First-principles data

Q: What does LAK give for PbCdTe2 in P4/mmm?
A: The volume per atom is 33.9 Å3/atom.

In the lab, BiFeO3 (R3c) shows a volume of 12.46 Å³/atom (298 K, diffraction).
Task: estimate the revPBE result for rhombohedral BiFeO3 in R3c (remark: not the ground state; doubtful).
Answer: volume per atom 13.5 Å3/atom

Q: What does PET-OMat-S+D3(BJ) (machine-learned potential) give for In3GaSe3S in P3m1 (-1.5% biaxial strain in the (0001) plane)?
A: The volume per atom is 26.9 Å3/atom.

Q: What does MACE-MPA-0 (machine-learned potential) give for monoclinic Ni₄GeSi₃ in No. 6 (-2% biaxial strain parallel to (001))?
A: The volume per atom is 12.2 Å3/atom.

Q: What does DFT (PBEsol) give for trigonal Si₂GeSn in No. 156?
A: The volume per atom is 23.7 Å3/atom.

Task: estimate the MACE-MPA-0 (machine-learned potential) result for trigonal MgCdZn₂O₄ in No. 156.
Answer: volume per atom 13.4 Å3/atom

Q: What does DFT (PBE) give for GeSiCSn in P3m1?
A: The volume per atom is 19.0 Å3/atom.

Q: What does DFT (PBE) give for trigonal AuSn₂Sb₂ in No. 164 (at p = 2 GPa)?
A: The volume per atom is 25.1 Å3/atom.

Task: estimate the PBE+U result for monoclinic Li₃Mn₅Ag₄O₁₂ in No. 12.
Answer: volume per atom 12.1 Å3/atom

Q: What does DFT (PBEsol) give for cubic Mg₄MoN₄ in No. 215?
A: The volume per atom is 12.5 Å3/atom.

Task: estimate the PET-OMAD-S (machine-learned potential) result for hexagonal NaCdP in No. 186.
Answer: volume per atom 25.0 Å3/atom

As measured, AuIn2 (Fm-3m) has a volume of 22.91 Å³/atom (diffraction).
Task: estimate the DFT (PBEsol) result for AuIn2 in Fm-3m.
Answer: volume per atom 23.1 Å3/atom